DFT results

Pb₆C₅Ge in R3 / PBEsol / atomic volume: 20.0 Å³ per atom
orthorhombic tridymite (SiO₂) in C222₁ / Tersoff (force field) / atomic volume: 15.7 Å³ per atom; vs experiment: volume = 15.08 Å³/atom (diffraction)
ZnGe₂HfO₅ in P3m1 / rVV10 / atomic volume: 15.2 Å³ per atom
HfSiO₄ in F4̄3m, under 1.5 GPa pressure / MACE-MPA-0 (machine-learned potential) / atomic volume: 23.1 Å³ per atom; vs experiment: HfSiO4 (I41/amd) at ambient pressure: volume = 10.73 Å³/atom (diffraction)
zinc-blende GaP / PET-OMAD-S (machine-learned potential) / atomic volume: 20.1 Å³ per atom; vs experiment: volume = 20.24 Å³/atom (diffraction)
SrLaGaO4 in I4mm / PET-MAD-S 1.6 (machine-learned potential) / atomic volume: 13.3 Å³ per atom
Al₂NiTa in I4/mmm, under 6 GPa pressure / PET-OMAD-S (machine-learned potential) (remark: doubtful: it relaxed to a cell whose proportions differ from the given one's by over 8%) / atomic volume: 14.1 Å³ per atom
FeSi-type RuSi in P213 / MACE-MPA-0 (machine-learned potential) / atomic volume: 13.2 Å³ per atom